Computed values

Formula & Symmetry & System & measured & Functional & Remark & Formation energy per atom [eV/atom] \\
\hline
orthorhombic IrCu$_{3}$Al$_{5}$ & Imm2, no. 44 & - & - & DFT (PBE) & doubtful: it includes the strain energy of another functional's geometry & -0.2 \\
α-GeSe & Pnma & sheet, 1 layer & - & optB88-vdW & doubtful: it includes the strain energy of another functional's geometry & -0.2 \\
trigonal NiCuAl$_{3}$ & P3m1, no. 156 & - & - & PET-OMat-S (machine-learned potential) & - & -0.4 \\
β-tridymite SiO2 & P63/mmc & - & SiO2 (P3221): formation enthalpy -910.6 kJ/mol (298.15 K, CODATA key value) & rSCAN & doubtful: it includes the strain energy of another functional's geometry & -3.0 \\
rhombohedral SnBiSbTe$_{4}$ & R3m, no. 160 & - & - & rev-vdW-DF2 & - & -0.2 \\
rhombohedral ZnGeHfSnO$_{6}$ & R3, no. 146 & - & - & DFT (PBE) & doubtful: it includes the strain energy of another functional's geometry & -1.9 \\
monoclinic SiC$_{3}$ & C2, no. 5 & - & - & PET-MAD-S 1.6 (machine-learned potential) & - & 1.0 \\
monoclinic ordered Hf$_{0.5}$Zr$_{0.5}$S$_{2}$ & C2/m, no. 12 & isolated sheet, 1-layer & - & r2SCAN+rVV10 & doubtful: it includes the strain energy of another functional's geometry & -1.8 \\